Ta2AlC MAX phase (P63/mmc) | PBE | heat of formation: -0.54 eV/atom
Cl3 Hg1 Tl1 (Pnma) | optB86b-vdW | heat of formation: -0.94 eV/atom
CdCl2-type nickelous iodide (R3̄m) | r2SCAN+D4 | heat of formation: -0.34 eV/atom [experiment: formation enthalpy -96.4 kJ/mol, or -0.333 eV per atom (at 298 K, from a review of thermodynamic data)]
kagome metal CsTi₃Bi₅ | r2SCAN+rVV10 | heat of formation: -0.39 eV/atom
Ge1 P4 Rb4 Se12 (Pca2₁) | LAK | heat of formation: -0.64 eV/atom
Na2 O1 Sb2 Ti2 (I4/mmm) | PBE+D3 | heat of formation: -1.11 eV/atom
ZnSc₂S₄ thiospinel | r2SCAN | heat of formation: -1.85 eV/atom
OsSb2 (Pnnm) | r2SCAN | heat of formation: -0.08 eV/atom [experiment: formation enthalpy -22.2 kJ/mol, or -0.0767 eV/atom (powder, high-temperature direct synthesis calorimetry)]
anatase (titanium(IV) oxide) | BLYP | heat of formation: -3.19 eV/atom [experiment: formation enthalpy -3.247 eV/atom (anatase, 298 K)]
chalcopyrite CuInS2 (I-42d) | revPBE | heat of formation: -0.45 eV/atom [experiment: formation enthalpy -222 kJ/mol (give or take 0.034, from 902 to 1,110 K, by Knudsen-cell mass spectrometry)]
AlB2-type uranium diboride | HSE06 | heat of formation: -0.70 eV/atom [experiment: formation enthalpy -39.3 kcal/mol (298 K)]
Ga2 Ru1 (Fddd) | HSE06+D3 | heat of formation: -0.65 eV/atom [experiment: formation enthalpy -123 kJ/mol (powder, high-temperature direct synthesis calorimetry)]
inverse spinel NiFe2O4 (Imma) | HSE06+D3 (remark: D3 may have made this false) | heat of formation: -1.75 eV/atom [experiment: NiFe2O4 (Fd-3m): formation enthalpy -1081.1 kJ/mol]
K2Cd(CN)4 (Fd-3m) | r2SCAN+D3 | heat of formation: -0.12 eV/atom
LuAg2 (I4/mmm) | r2SCAN | heat of formation: -0.31 eV/atom
Cl1 Nb1 O8 Pb2 Se2 (P2₁) | revPBE (remark: it relaxed far from the starting structure) | heat of formation: -1.32 eV/atom
half-Heusler LaPdBi | r2SCAN | heat of formation: -1.10 eV/atom
B2 ScPt (Pm3̄m) | r2SCAN | heat of formation: -1.32 eV/atom [experiment: formation enthalpy -209.6 kJ/mol]
zinc hexathiohypodiphosphate (C2/m) | r2SCAN-L | heat of formation: -0.48 eV/atom
B1 Fe14 Y2 (P4₂/mnm) | r2SCAN+rVV10 | heat of formation: -0.09 eV/atom
cubic Laves phase LuAl2 (Fd-3m) | PBE+D3 | heat of formation: -0.50 eV/atom
NiB (Cmcm) | vdW-DF2 | heat of formation: -0.04 eV/atom [experiment: formation enthalpy -46.4 kJ/mol (orthorhombic, 298 K)]
YNiSb (F-43m) | optB86b-vdW | heat of formation: -0.94 eV/atom
zinc-blende indium monoantimonide (F4̄3m) | LDA | heat of formation: -0.09 eV/atom [experiment: formation enthalpy -30.5 kJ/mol]
Heusler Ru₂HfSn (Fm3̄m) | r2SCAN+D3 | heat of formation: -0.72 eV/atom
CsTmZnTe3 (Cmcm) | PBE | heat of formation: -1.09 eV/atom
D03 Fe₃Ga (Fm3̄m) | PBE0 | heat of formation: -0.07 eV/atom
Fe4 P12 Pr1 (Im3̄) | HSEsol | heat of formation: -0.52 eV/atom
YbPO4 (I41/amd) | SCAN | heat of formation: -3.09 eV/atom [experiment: formation enthalpy -1937 kJ/mol (powder, 298 K, oxide-melt drop solution calorimetry)]
2H-WSe2 (P63/mmc) | vdW-DF3-opt2 | heat of formation: -0.56 eV/atom [experiment: formation enthalpy -185.5 kJ/mol, or -0.6409 eV/atom (powder, 298.15 K, fluorine combustion calorimetry)]
wurtz-stannite Cu₂CdSiS₄ | OFR2 | heat of formation: -0.56 eV/atom
Ca1 N2 Zn2 (P3̄m1) | vdW-DF-cx | heat of formation: -0.54 eV/atom